Simulation summary

| formula | space group | system | functional | remark | magnetic moment [μB per atom] | measured |
|---|---|---|---|---|---|---|
| CuRh | Pm-3m | - | LDA+SOC | - | 0.0 | - |
| Ni$_{2}$Co | Fmmm | - | PBEsol | - | 1.0 | - |
| nickel(II) perrhenate | P-3m1 | biaxial ε$_{∥}$ = +1%, (0001) plane | rVV10 | - | 0.2 | - |
| ordered Sc$_{2}$Hf$_{0.5}$Ti$_{0.5}$In$_{3}$ | I4/mmm | - | r2SCAN | doubtful: two programs disagree under PBEsol | 0.3 | - |
| Au$_{5}$Mo | Cmmm | - | PBEsol | not the ground state | 0.3 | - |
| Mn$_{2}$CaP$_{2}$ | P-3m1 | -1.5% strain applied along the [0001] axis | TPSS | - | 0.8 | - |
| V$_{2}$MoS$_{4}$Se$_{2}$ | P-3m1 | - | r²SCAN+rVV10 | - | 0.2 | - |
| CrHf$_{2}$N$_{3}$ | Immm | - | PBEsol | - | 0.4 | - |
| V$_{3}$O$_{4}$ | I4/mmm | - | PBEsol | doubtful | 0.1 | - |
| MgCrCl6 | R-3 | - | HSEsol | - | 0.2 | - |
| PtNi5 | Cmmm | - | LDA | - | 0.6 | - |
| lanthanum iron oxide | Imma | - | AM05 | - | 0.6 | LaFeO3 (orthorhombic perovskite, Pnma): saturation moment per atom 0.0088 μB (single crystal, in a saturating field, weak ferromagnetic moment of canted antiferromagnet) |
| GaCo$_{2}$Ge | Fm-3m | - | rev-vdW-DF2 | - | 0.3 | - |
| Mn3Pt | Pm-3m | +3% biaxial strain in the (110) plane, other dimensions held | MVS | - | 2.8 | - |
| inverse Heusler GaNiFe$_{2}$ | - | same cell size and shape as Fe$_{2}$NiSi | r2SCAN | - | 1.3 | unstrained GaNiFe2 (inverse Heusler, Hg2CuTi type, F-43m): saturation moment per atom 1.222 μB (SQUID magnetometry) |
| Au$_{2}$Ni$_{4}$MnMgN$_{2}$ | I4/mmm | - | AM05 | not the ground state | 0.4 | - |
| Pt$_{4}$Mn | I4/m | - | HSE06 | not the ground state | 1.2 | - |
| Ga$_{4}$Co$_{3}$Mn | P4/mmm | +1% strain applied along the [001] axis | PBEsol | - | 0.3 | - |
| Ni$_{4}$HgCa | F-43m | - | LAK | - | 0.3 | - |
| In$_{2}$Cu$_{2}$Co | P3m1 | at a pressure of 4 GPa | LDA | doubtful | 0.0 | - |
| PbMnSeTe | Pmn2$_{1}$ | - | rVV10 | not the ground state | 1.2 | - |
| Mn2RuC6As6 | P-31m | - | LDA | - | 0.7 | - |
| Ba2IrZnO6 | Fm-3m | +2% biaxial strain in the (001) plane, other dimensions held | PBEsol+SOC | not the ground state | 0.2 | - |
| CrCuCoS$_{4}$ | P222 | - | rVV10 | - | 0.3 | - |
| NiCo$_{4}$Sc$_{5}$ | P4/mmm | - | HISS | - | 0.2 | - |
| Zn$_{6}$CuMn | P4/mmm | - | PBEsol+SOC | - | 0.4 | - |
| CuFe$_{4}$Cr | F-43m | - | HSEsol | - | 2.7 | - |
| orthorhombic copper metagermanate | - | - | PBEsol+SOC | not the ground state | 0.2 | - |
| Ni3In | P63/mmc | -0.8% uniaxial strain along [1-100] | PBEsol | - | 0.1 | - |
| CuPd$_{3}$Mn$_{4}$ | P4/mmm | - | PBEsol | not the ground state | 2.1 | - |
| Er$_{2}$Ba$_{2}$O$_{5}$ | C2/m | biaxial ε$_{∥}$ = +1.5%, (010) plane | r2SCAN | - | 0.7 | - |
| NiPd$_{2}$ | I4/mmm | - | PBEsol+SOC | - | 0.5 | - |